{"formula": "γ-Ge3N4", "sg": "Fd-3m", "xc": "r2SCAN+rVV10", "enthalpy of formation [eV per atom]": -0.15, "expt.": "Ge3N4 (phase not stated): formation enthalpy -65.3 kJ/mol (298 K)"}
{"formula": "potassium strontium vanadate (KSrVO₄)", "sg": "Pnma", "xc": "DFT-r2SCAN", "enthalpy of formation [eV per atom]": -2.88}
{"formula": "Sr₂Sn", "sg": "Pnma", "xc": "DFT-r2SCAN", "enthalpy of formation [eV per atom]": -0.75}
{"formula": "Rb₂Zn₂O₃", "sg": "P2₁/c", "xc": "DFT-r2SCAN", "enthalpy of formation [eV per atom]": -1.46}
{"formula": "ZrRhZn", "sg": "Cmcm", "xc": "r2SCAN+rVV10", "enthalpy of formation [eV per atom]": -0.73}
{"formula": "AuBr", "sg": "P42/ncm", "xc": "r2SCAN+rVV10", "enthalpy of formation [eV per atom]": -0.11, "expt.": "formation enthalpy -14 kJ/mol (powder, 298.15 K, evaluated thermochemical table)"}
{"formula": "rock-salt zinc oxide", "sg": "Fm3̄m", "xc": "DFT-r2SCAN", "enthalpy of formation [eV per atom]": -1.53, "expt.": "ZnO (zincite, P63mc): formation enthalpy -348.3 kJ/mol (298 K)"}
{"formula": "NaLuO₂", "sg": "C2/m", "xc": "DFT-PBEsol", "enthalpy of formation [eV per atom]": -2.85}